First-principles data

Crystal & Space group & Case & Functional & Remark & Result & measured \\
\hline
Pb3SeSnTe3 & P4/mmm & - & DFT (LDA) & without LO-TO splitting & ω_max(Γ) 120 cm^-1 & - \\
lithium bismuth oxide (LiBiO2) & R-3m & - & DFT (LDA) & - & orientationally averaged effective hole mass (harmonic average) 1.053 m0 & - \\
galena (PbS) & Fm-3m & - & r2SCAN+rVV10 & - & calculated VBM–CBM gap 0.60 eV & band gap 0.4 eV (298 K) \\
Ge5Si & P2_1 & - & DFT-PBEsol & - & average volume per atom 19.9 Å^3/atom & - \\
potassium tin phosphide (KSn3P3) & Pnma & -1.2% [010] uniaxial strain & DFT-PBE & - & calculated VBM–CBM gap 1.19 eV & - \\
In3GaP3Sb & Pm & - & PET-MAD-S 1.6 (machine-learned potential) & without LO-TO splitting & ω_max(Γ) 323 cm^-1 & - \\
wurtzite AlAs & P63mc & - & PBEsol+D3(BJ) & - & C33 152.8 GPa; C44 30.31 GPa; polycrystalline Poisson's ratio ν (Hill average) 0.289; calculated Vickers hardness (empirical relation) 5.692 GPa; polycrystalline longitudinal sound velocity 5.795 km s⁻¹; transverse sound velocity v_t of the polycrystalline aggregate 3.155 km s⁻¹ & AlAs (F-43m): Poisson's ratio 0.27, longitudinal speed of sound 5.7 km/s (approximate, derived from GaAs/AlAs superlattice line frequencies with elastic model, along growth axis, Raman folded acoustic phonons); AlAs (sphalerite, F-43m): microindentation hardness 500 kgf/mm² \\
ordered LiHgSnSb1.5As0.5 & Fmm2 & - & DFT-PBE & - & average volume per atom 29.4 Å^3/atom & - \\
Pb3SSn3Te5 & Pmmm & - & r2SCAN+rVV10 & - & formation energy -0.38 eV per atom & - \\
ClCuTe2 & - & nanosheet, ε_biax = +1.2% in plane & DFT-r2SCAN & - & calculated VBM–CBM gap 1.10 eV & - \\
Bi2Ge2S5 & Cm & - & DFT-PBEsol & - & average volume per atom 24.0 Å^3/atom & - \\
BaPbTiO4 & I4mm & - & HSEsol & - & calculated minimum direct band gap 3.402 eV & - \\
niobium zirconium nitride (Nb2Zr2N3) & I4/mmm & +3.6% [110] uniaxial strain & DFT-PBE & - & mean density of states in a window of roughly ±0.2 eV centred on E_F 0.468 states/eV per atom; energy difference ΔE with respect to the unstrained lattice 14.84 meV per atom; uniaxial stress σ (positive in tension) 10.33 GPa & - \\
ordered LiTa0.5Nb0.5O3 & R3 & (11-20) plane strained biaxially by +1.5% & DFT-PBE & - & orientationally averaged effective hole mass (harmonic average) 1.942 m0 & - \\
ordered Sn0.75Si0.25 & P-4m2 & - & DFT (LDA) & - & arithmetic mean of the Voigt and Reuss shear moduli 33.45 GPa; E_VRH 83.17 GPa; C11 102.6 GPa; C12 22.20 GPa; C13 37.36 GPa; C33 87.28 GPa & - \\
orthorhombic IrSi & - & - & DFT-PBE & - & a-axis lattice constant 5.572 Å; lattice constant b 3.286 Å; length of lattice vector c 6.300 Å; density 12.68 g/cm3; mean nearest-neighbour distance 2.425 Å & a = 5.546 Å (powder, on the paper's own axes), density 13.1 g/cm³ \\
Mo-Nb compound MoNb & P4/mmm & cell parameters taken from MoNi & DFT-PBE & - & mean nearest-neighbour distance 2.634 Å; Nb-site bond length averaged over the 12 nearest neighbours 2.653 Å & - \\
SnZn2PAs & P4mm & - & PET-OMat-S (machine-learned potential) & without LO-TO splitting & ω_max(Γ) 217 cm^-1 & - \\
ordered NaMnP0.5As0.5 & P4mm & non-spin-polarized & AM05 & - & calculated VBM–CBM gap 0.00 eV & - \\
ordered LaAl1.5In0.5 & Pmm2 & (001) plane strained biaxially by -2% & DFT-PBEsol & - & maximum first-shell In–neighbour separation r_max 2.799 Å; strain component in the direction normal to (001) 1.163 % & - \\
AuVMoC2 & Pnnm & - & DFT-PBE & - & magnetic moment per atom 0.02 Bohr magnetons per atom & - \\
AlB3N4 & P3m1 & - & GFN1-xTB (tight binding) & - & average volume per atom 7.2 Å^3/atom & - \\
GeSb2Te4 & R-3m & (0001) plane strained biaxially by -2.4% & DFT-PBEsol & - & a-axis lattice constant 4.143 Å; length of lattice vector c 40.07 Å; density 6.914 g/cm3; mean nearest-neighbour distance 2.964 Å; minimum first-shell distance around Sb 3.008 Å; maximum first-shell Sb–neighbour separation r_max 3.137 Å & unstrained GeSb2Te4 (stable, layered, R-3m): density 6.467 g/cm³ (calculated from lattice parameters); unstrained GeSb2Te4 (trigonal, R-3m): a = 4.25, c = 41 Å \\
magnesium cobalt oxide (MgCoO2) & Pmmm & (100) plane strained biaxially by +1% & PET-OMat-S (machine-learned potential) & - & average volume per atom 9.9 Å^3/atom & - \\